We ran DFT (r2SCAN) on tetragonal ZrTi₂CdIn₂ (I4/mmm) and found that its formation energy is -0.2 eV atom⁻¹.
When tetragonal Ti₂Co₃NiAl₆ (I4mm) (external pressure of 1.5 GPa) is calculated with PET-OMAD-S (machine-learned potential) (remark: without LO-TO splitting), the ω_max(Γ) is 386 cm-1.
When hexagonal Na₂AgCuTe₂ (P6̄m2) is calculated with DFT (r2SCAN), the mh* (harmonic average over directions) is 0.175 mₑ.
We ran hybrid DFT (HSE06) on RbAsCl3F (P1) and found that its calculated E_gap is 4.9 eV.
When MoNi3 (Pmmn) is measured, the volume is 11.90 Å³/atom (diffraction). When orthorhombic MoNi₃ (Pmmn) is calculated with DFT (r2SCAN), the atomic volume is 12 Å³/atom.
We ran PET-OMAD-S (machine-learned potential) on rhombohedral Rh₄Bi₄Se₃S (R3) (+1.6% [112̄0] uniaxial strain, lateral dimensions fixed) and found that its lowest q = 0 optical phonon frequency ν_opt (minus sign if imaginary) is 69.49 cm-1.
We ran DFT-PBEsol on tetragonal CdLa₂N₂ (I4/mmm) and found that its stiffness matrix element C33 is 131.6 GPa, its stiffness matrix element C44 is 67.17 GPa, its Drude plasma energy ħω_p averaged over directions is 3.637 eV, its intraband plasma frequency ωp (E ∥ ab) is 2.932 eV, its intraband plasma frequency ωp (E ∥ c) is 4.743 eV and its ρ0λ averaged over transport directions is 22.46 10⁻¹⁶ Ω m².
When tetragonal CoPt₄Cd (P4/mmm) is calculated with DFT-PBEsol, the atomic volume is 15 Å³/atom.
We ran WC on InAlAsSb (Pmmn) (remark: doubtful: it includes the strain energy of another functional's geometry) and found that its formation energy is 0.0 eV atom⁻¹.
When trigonal NaIrSe₂ (P3̄m1) is calculated with DFT (r2SCAN), the mh* (harmonic average over directions) is 0.954 mₑ.
When trigonal In₂Ga₃AlN₆ (P3m1) is calculated with GFN1-xTB (tight binding), the atomic volume is 14 Å³/atom.
We ran DFT-PBEsol on CsCl-type SrCd and found that its compression modulus is 29 GPa.
When orthorhombic LuO₃ (Cmcm) (biaxially strained by +2% in the (001) plane) is calculated with r²SCAN+rVV10, the density of states N(E) averaged over approximately EF ± 0.2 eV is 1.085 states/eV per atom, the E(ε) − E(0) is 3.562 meV atom⁻¹ and the average in-plane normal stress (+ tensile, − compressive) is 2.745 GPa.
When orthorhombic Ga₂Al₃P₄As (Imm2) (external pressure of 4 GPa) is calculated with PET-OMAD-S (machine-learned potential), the lowest q = 0 optical phonon frequency ν_opt (minus sign if imaginary) is 68.89 cm-1.
We ran HISS on RhSbSe (P213) and found that its calculated minimum direct band gap is 1.846 eV.
When rhombohedral Ca₂Mg₃Al (R3̄m) is calculated with DFT (r2SCAN), the formation energy is -0.2 eV atom⁻¹.
When hexagonal KRbS (P6₃/mmc) is calculated with DFT-PBEsol, the CBM effective mass is 0.29 mₑ.
We ran WC on tetragonal CuIn₂PSe₂ (I4̄m2) and found that its atomic volume is 25 Å³/atom.
We ran DFT-PBEsol on wolframite indium orthotantalate (under +2.25% shear between [100] and [010]) and found that its E(ε) − E(0) is 1.365 meV atom⁻¹ and its shear stress σs is 1.611 GPa.
When HfWTi2Si4 (Pm) is calculated with PET-OMat-S (machine-learned potential), the formation energy is -0.6 eV atom⁻¹.
When tetragonal MgCd₂Zn₂Te₅ (I4̄m2) is calculated with DFT-PBEsol, the formation energy is -0.5 eV atom⁻¹.
When CuMnAs (P4/nmm) is calculated with DFT (r2SCAN) (remark: not the ground state; doubtful: it relaxed to a cell whose proportions differ from the given one's by over 8%), the atomic volume is 15 Å³/atom.
When TiAs2O6Cl2 (P-3) is calculated with r²SCAN+D3(BJ), the GH is 13.26 GPa, the modulus of elasticity (Hill average) is 29.85 GPa, the stiffness matrix element C11 is 58.40 GPa, the stiffness matrix element C12 is -3.32 GPa and the stiffness matrix element C13 is 3.96 GPa.
We ran DFT (r2SCAN) on orthorhombic CrAu₅ (Pmmm) and found that its density of states N(E) averaged over approximately EF ± 0.4 eV is 0.312 states/eV per atom and its maximum spin magnetic moment on a single atom is 3.956 μ_B.
We ran DFT (r2SCAN) on monoclinic SnGe₂S₆ (C2/c) (fixed SnGe₂Se₆ cell) and found that its ε(0) is 8.
We ran LAK on rhombohedral Au₂Cu₃ (R3̄m) and found that its calculated E_gap is 0.0 eV.
When 211 MAX phase Ta₂AlC (biaxially strained by -1% in the (112̄0) plane) is calculated with hybrid DFT (HSE06) (remark: without LO-TO splitting), the ω_max(Γ) is 711 cm-1.
When HfSn3S4Se4 (P3m1) is calculated with HSE06+D3(BJ), the CBM effective mass is 0.41 mₑ.
When orthorhombic Gd₂MnCo₂ (Immm) is calculated with DFT-PBEsol, the lowest q = 0 optical phonon frequency ν_opt (minus sign if imaginary) is 96.94 cm-1.
We ran DFT (r2SCAN) on MgNdPtGe2 (I-4m2) and found that its atomic volume is 19 Å³/atom.
We ran DFT (r2SCAN) on monoclinic Ag₂TiCrS₄ (P2/m) (remark: doubtful) and found that its mass density is 4.705 g cm⁻³, its avg. NN distance rNN is 2.387 Å, its lattice parameter a is 6.014 Å, its b-axis length is 3.491 Å, its length of lattice vector c is 7.694 Å and its β angle of the conventional unit cell is 104.1 deg.
We ran hybrid DFT (HSE06) on MgInBr2Cl (P4/mmm) (+2% uniaxial strain along [110]) and found that its average lateral strain is -0.515 %.